First-principles data

antipovite (Cu5O2(PO4)2) (temperature: 300, mass of: P, mass: 74.9) was studied in Boltzmann equation in r²SCAN+U, with P's mass set to 74.9, where its mean width of the phonons, as a share of their frequency, at 300 K by the Boltzmann equation in r2SCAN+U, with one element's mass changed equals 5.60 %, its share of the lattice thermal conductivity that is tunnelling between modes at 300 K by the Boltzmann equation in r2SCAN+U, with one element's mass changed equals 30.00 %, its share of the heat-carrying phonons' scattering that is by four-phonon collisions at 300 K by the Boltzmann equation in r2SCAN+U, with one element's mass changed equals 24.0 % and its free path beyond which half of the heat is carried at 300 K by the Boltzmann equation in r2SCAN+U, with one element's mass changed equals 3.5 nm. SrGa2Te4 [Cccm] was studied in HSE06 hybrid DFT, where its computed least direct gap equals 1.24 eV. As measured, SrGa2Te4 (I4/mcm) has a band gap of 0.93 eV (powder, 295 K, diffuse reflectance). Within r2SCAN meta-GGA, Li6TlSn3 [P21/m] is found to have a net moment of 0.00 μB/atom. Within r²SCAN+U, ZnPt3O6 [Cmmm] is found to have a share of the heat-carrying phonons' scattering that is by four-phonon collisions at 300 K by the Boltzmann equation in r2SCAN+U of 10.9 % and a rise in the lattice thermal conductivity in r2SCAN+U at 300 K with one isotope of each element of 1.58 %. Within r²SCAN+rVV10, La4Pt2I3 [P-3m1] is found to have a free path beyond which half of the heat is carried at 300 K by the Boltzmann equation in r2SCAN of 9.5 nm and a share of the heat-carrying phonons' scattering that is by four-phonon collisions at 300 K by the Boltzmann equation in r2SCAN of 9.6 %. The (110) surface of Ag2HgGeTeS3 [Cm] was studied in r2SCAN meta-GGA, where its surface energy equals 0.27 J/m2. CsSmGeSe4 [P212121] was studied in r²SCAN+rVV10, where its volume equals 31.0 Å³/atom. In the lab, CsSmGeSe4 (P212121) shows a volume of 31.04 Å³/atom (298 K, diffraction). K2PdAs2 [Cmcm] was studied in HSE06 hybrid DFT, where its computed band gap equals 1.53 eV. Ba3GeO [Pnma] was studied in r2SCAN meta-GGA, where its lattice thermal conductivity along a at 300 K by the Boltzmann equation in r2SCAN equals 1.06 W/(m K), its lattice thermal conductivity along b at 300 K by the Boltzmann equation in r2SCAN equals 1.12 W/(m K), its lattice thermal conductivity along c at 300 K by the Boltzmann equation in r2SCAN equals 1.15 W/(m K), its free path beyond which half of the heat is carried at 300 K by the Boltzmann equation in r2SCAN equals 9.2 nm, its mean lattice thermal conductivity with one isotope of each element at 300 K by the Boltzmann equation in r2SCAN equals 1.11 W/(m K) and its share of the heat-carrying phonons' scattering that is by four-phonon collisions at 300 K by the Boltzmann equation in r2SCAN equals 10.8 %. Experimentally, Ba3GeO (Pnma) has a thermal conductivity of 0.77 W/(m K) (polycrystal, 80.4% dense, 300 K, less the electrons' part, laser flash). Within HSE06 hybrid DFT, stannite copper zinc germanium sulfide is found to have a lattice thermal conductivity along a at 300 K by the Boltzmann equation in HSE06 of 8.42 W/(m K), a lattice thermal conductivity along b at 300 K by the Boltzmann equation in HSE06 of 8.42 W/(m K), a lattice thermal conductivity along c at 300 K by the Boltzmann equation in HSE06 of 7.40 W/(m K), a free path beyond which half of the heat is carried at 300 K by the Boltzmann equation in HSE06 of 154.1 nm, a mean lattice thermal conductivity with one isotope of each element at 300 K by the Boltzmann equation in HSE06 of 8.17 W/(m K) and a share of the heat-carrying phonons' scattering that is by four-phonon collisions at 300 K by the Boltzmann equation in HSE06 of 14.0 %. The (1-10) surface of Tl2SiSe3 [P-1] was studied in r2SCAN meta-GGA, where its surface energy equals 0.12 J/m2. Within r²SCAN+rVV10, luzonite-type In3GaAs4 [P-43m] is found to have a lattice thermal conductivity along a at 300 K by the Boltzmann equation in r2SCAN of 18.07 W/(m K), a lattice thermal conductivity along b at 300 K by the Boltzmann equation in r2SCAN of 18.07 W/(m K), a lattice thermal conductivity along c at 300 K by the Boltzmann equation in r2SCAN of 18.07 W/(m K), a free path beyond which half of the heat is carried at 300 K by the Boltzmann equation in r2SCAN of 286.1 nm, a mean lattice thermal conductivity with one isotope of each element at 300 K by the Boltzmann equation in r2SCAN of 18.11 W/(m K) and a share of the heat-carrying phonons' scattering that is by four-phonon collisions at 300 K by the Boltzmann equation in r2SCAN of 15.4 %. When Ga0.25In0.75As (alloy, F-43m) is measured, the thermal conductivity is 8 W/(m K) (polycrystal, 300 K). The (107) surface of Hf2Hg [I4/mmm] was studied in r2SCAN meta-GGA, where its surface energy equals 1.68 J/m2. Within r2SCAN meta-GGA, the (221) surface of HoIn3 [Pm-3m] is found to have a work function of 3.92 eV. The (021) surface of Ba2YAs3 [C2/m] was studied in r2SCAN meta-GGA (remark: perhaps lowered by a distortion), where its surface energy equals 0.14 J/m2. Within OFR2, Co2CuGe2 [P-6m2] is found to have an energy of formation of 0.06 eV/atom.